Simulation summary

| formula | space group | case | expt. | theory | remark | result |
|---|---|---|---|---|---|---|
| tetragonal ordered Hf0.5Ti0.5O2 | P-4m2, tetragonal | - | - | DFT-PBEsol | without LO-TO splitting | highest optical phonon frequency at Γ 701 1/cm |
| monoclinic YAl3O6 | C2/m, monoclinic | - | - | DFT-PBE | - | d_min(Y–first shell) 2.231 Å; largest Y–ligand distance in the first coordination shell 2.377 Å |
| TaVSe5 | I4mm | - | - | PET-MAD-S 1.6 (machine-learned potential) | - | lowest q = 0 optical phonon frequency ν_opt (minus sign if imaginary) -49.10 1/cm |
| LuInN2 | P4/mmm | - | - | TPSS | - | DOS within ~0.2 eV of E_F 0.026 states/eV per atom |
| zinc-blende gallium bismide | F-43m, cubic | - | - | DFT-PBEsol | - | mean atomic volume 31.7 A^3/atom |
| NiPd | P-6m2 | - | - | EAM (force field) | - | bulk modulus K 152 GPa |
| tetragonal LuCu4Al8 | I4/mmm, tetragonal | +1% biaxial strain in the (001) plane, other dimensions held | - | DFT-r2SCAN | - | calculated E_gap 0.00 eV |
| orthorhombic VAsBr | Cmmm, orthorhombic | at 2 GPa | - | DFT-PBEsol | - | largest Br–ligand distance in the first coordination shell 2.569 Å; volume change -2.767 % |
| cubic Hf3SnO8 | P-43m, cubic | - | - | BLYP | - | calculated E_gap 3.68 eV |
| orthorhombic ordered FeSe0.5S0.5 | Pmc2_1, orthorhombic | - | - | MACE-MPA-0 (machine-learned potential) | - | formation energy from the elements -0.16 eV atom⁻¹ |
| orthorhombic ScGe (scandium monogermanide) | Cmcm, orthorhombic | -1% biaxial strain in the (100) plane | - | DFT-PBEsol | - | largest Sc–ligand distance in the first coordination shell 3.005 Å; strain perpendicular to the (100) plane 0.752 % |
| orthorhombic HfTiCu2Ge2 | Cmmm, orthorhombic | - | - | DFT-r2SCAN | doubtful: it includes the strain energy of another functional's geometry | formation energy from the elements -0.50 eV atom⁻¹ |
| cubic SrF2 | Fm-3m | -1.2% biaxial strain in the (110) plane | unstrained SrF2 (fluorite, Fm-3m): electronic permittivity = 2.07 (80 K) | DFT-PBEsol | - | lowest q = 0 optical phonon frequency ν_opt (minus sign if imaginary) 217.3 1/cm; ε_∞ (isotropic average) 2.291 |
| monoclinic GeSi5C5Sn | Pm, monoclinic | -2% biaxial strain in the (001) plane | - | DFT-PBEsol | - | mean atomic volume 12.1 A^3/atom |
| alpha-arsenic(II) sulfide | - | +1.8% shear strain between [010] and [001] | - | DFT (LDA) | - | orientationally averaged effective hole mass (harmonic average) 1.163 mₑ |
| AlNbAs2Cl2 | P2/m | - | - | PBE+D3(BJ) | - | mean atomic volume 20.1 A^3/atom |
| h-BN | P63/mmc | -0.5% biaxial strain in the (0001) plane | - | rev-vdW-DF2 | - | ΔE vs. the undeformed cell 1.633 meV/atom; mean biaxial stress (tension positive) -5.550 GPa |
| trigonal CdSc2SnO6 | P-3m1, trigonal | - | - | MACE-MPA-0+D3(BJ) (machine-learned potential) | - | formation energy from the elements -2.48 eV atom⁻¹ |
| cubic zirconium oxide | Fm-3m, cubic | at 1.5 GPa | ZrO2 (monoclinic, P21/c) at ambient pressure: highest zone-centre phonon = 757 cm⁻¹ (highest Raman-active mode, Raman spectroscopy) | DFT-PBE | without LO-TO splitting | highest optical phonon frequency at Γ 554 1/cm |
| rhombohedral BaAg2Pb | R-3m, rhombohedral | -2% uniaxial strain along [0001] | - | DFT-PBEsol | - | lattice parameter a 4.932 Å; cell length c 16.17 Å; density ρ 8.192 g cm⁻³; average nearest-neighbor distance ⟨d_NN⟩ 3.007 Å; d_min(Ba–first shell) 3.296 Å; largest Ba–ligand distance in the first coordination shell 3.921 Å |
| CsCl-type ruthenium monosilicide | - | -1.5% uniaxial strain along [001] | - | RPBE | - | ΔE vs. the undeformed cell 3.866 meV/atom; stress along the uniaxial loading direction (positive for tension) -6.537 GPa |
| tetragonal WNi | P4/mmm, tetragonal | +1.6% biaxial strain in the (001) plane | - | CHGNet 0.3.0 (machine-learned potential) | - | mean atomic volume 13.4 A^3/atom |
| hexagonal iron monogermanide | - | spins ferromagnetic | - | DFT-r2SCAN | doubtful: it includes the strain energy of another functional's geometry | formation energy from the elements 0.04 eV atom⁻¹ |
| tetragonal WSi2 | I4/mmm | -1.6% biaxial strain in the (001) plane | unstrained WSi2 (I4/mmm): volume = 13.48 Å³/atom (diffraction) | MACE-MPA-0 (machine-learned potential) | - | mean atomic volume 13.2 A^3/atom |
| orthorhombic TaW2Mo | Pmmm, orthorhombic | - | - | PET-MAD-S 1.6 (machine-learned potential) | - | lowest q = 0 optical phonon frequency ν_opt (minus sign if imaginary) 121.0 1/cm |
| hexagonal LuGaO3 | P6_3/mmc, hexagonal | - | - | DFT-PBEsol | doubtful | calculated E_gap 2.63 eV |
| monoclinic IrCuAl5 | Cm, monoclinic | - | - | SevenNet-l3i5 (machine-learned potential) | - | lowest q = 0 optical phonon frequency ν_opt (minus sign if imaginary) 93.84 1/cm |
| orthorhombic WO3 (tungstic oxide) | Cmcm, orthorhombic | - | WO3 (P21/c): volume = 13.22 Å³/atom (diffraction) | DFT-PBE | - | mean atomic volume 14.4 A^3/atom |
| tetragonal In2GaAlN4 | I-4, tetragonal | - | - | DFT-PBEsol | - | orientationally averaged effective hole mass (harmonic average) 0.325 mₑ |
| trigonal KTlI2 | P-3m1, trigonal | - | - | DFT (LDA) | - | formation energy from the elements -1.25 eV atom⁻¹ |
| orthorhombic CdZnSeS | Pmm2, orthorhombic | -2% biaxial strain in the (001) plane | - | PBE+D4 | - | mean atomic volume 23.5 A^3/atom |
| trigonal MgGa2H8 | P-3m1, trigonal | - | - | DFT-PBEsol | - | electron band mass 0.46 mₑ |